rhombohedral PbSnTe2 [R-3m] / DFT-LDA / volume 32 Å³/atom
rock-salt CaS [Fm-3m], at 2 GPa / GGA-PBEsol / lattice constant a 5.575 Å / density 2.766 g/cm³ / mean distance to the nearest neighbour 2.787 Å / shortest distance from Ca to its first shell of neighbours 2.787 Å / longest distance from Ca to its first shell of neighbours 2.787 Å / change in volume -3.006 %; vs expt.: CaS (Fm-3m) at ambient pressure: a = 5.689 Å (powder, X-ray diffraction); CaS (cubic, Fm-3m) at ambient pressure: density = 2.61 g/cm³ (theoretical density)
cubic rubidium selenide, (001) plane strained biaxially by -0.75% / r2SCAN meta-GGA / volume 43 Å³/atom; vs expt.: unstrained Rb2Se (Fm-3m): volume = 42.97 Å³/atom (diffraction)
B2 YIr [Pm-3m] / DFT-LDA / density of states within about 0.2 eV of the Fermi level 0.491 states/eV per atom / mean Fermi velocity 4.697 10⁵ m/s